Calculated properties

GGA-PBEsol predicts that GaIn3TeSeS2 (Pm) (remark: doubtful: it relaxed to a cell whose proportions differ from the given one's by over 8%) has an ε∞ (isotropic average) of 14.00 and a zero-frequency electronic refractive index (directional average) of 3.742.

GGA-PBEsol predicts that Pb2SnSiO8 (C2/m) has a volume per atom of 12 Å3/atom.

r2SCAN+D3(BJ) gives AlScGe2O7 (C2) a hole eff. mass (directional harmonic avg.) of 3.432 m₀.

r²SCAN predicts that GaAgSe2 (R-3m) has a volume per atom of 20 Å3/atom. Experimentally, GaAgSe2 (I-42d) has a volume of 24.42 Å³/atom (diffraction).